DFT results

Q: What does HSE06 give for orthorhombic GaAuO3 (Pmma, No. 51)?
A: The calculated Eg^dir is 2.95 eV.

Task: estimate the HSE06 result for CsGa3 (I-4m2).
Answer: calculated Eg^dir 0.72 eV

Task: estimate the r²SCAN result for orthorhombic SnSrNa2S4 (Fmm2, No. 42).
Answer: calculated Eg^dir 2.96 eV
In the lab, SnSrNa2S4 (R3c) shows an optical gap of 3.12 eV (at an unstated temperature, from the absorption edge).

Task: estimate the HSE06 result for tetragonal Nb2NaKN4 (I-4, No. 82).
Answer: calculated Eg^dir 3.50 eV, density 3.69 g/cc and E_compound − E_competing phases 32 meV per atom

Task: estimate the HSE06 result for NbSe2Cl2 (C2/m).
Answer: calculated Eg^dir 1.37 eV

Q: What does r2SCAN+D4 give for orthorhombic HgBrF (Pmmn, No. 59)?
A: The calculated Eg^dir is 1.53 eV.

Q: What does HSE06 give for cubic perovskite AgMgF3 (Pm-3m)?
A: The calculated Eg^dir is 4.93 eV.

Task: estimate the HSE06 result for monoclinic SnGaZnP3 (Cm, No. 8).
Answer: calculated Eg^dir 1.77 eV, density 4.37 g/cc and E_compound − E_competing phases 13 meV per atom

Task: estimate the HSE06 result for hexagonal AgKTe (P63/mmc, No. 194).
Answer: calculated Eg^dir 1.42 eV

Task: estimate the HSE06 result for tetragonal ZnBaF4 (I41/a, No. 88).
Answer: calculated Eg^dir 7.54 eV

Task: estimate the HSE06 result for tetragonal HgK2O2 (I4/mmm, No. 139).
Answer: calculated Eg^dir 3.69 eV

Task: estimate the PBE result for HgSi2O4 (Imma).
Answer: calculated Eg^dir 3.05 eV

Q: What does HSE06 give for Rb2KSbCl6 (Fm-3m)?
A: The calculated Eg^dir is 4.20 eV.

Q: What does HSE06 give for rhombohedral BiBa3N (R3m, No. 160)?
A: The calculated Eg^dir is 0.95 eV.

Q: What does r2SCAN+rVV10 give for cubic AlLiCs2Br6 (Fm-3m, No. 225)?
A: The calculated Eg^dir is 3.08 eV.

Q: What does HSE06 give for alpha-CaAlF5 (C2/c)?
A: The calculated Eg^dir is 9.63 eV.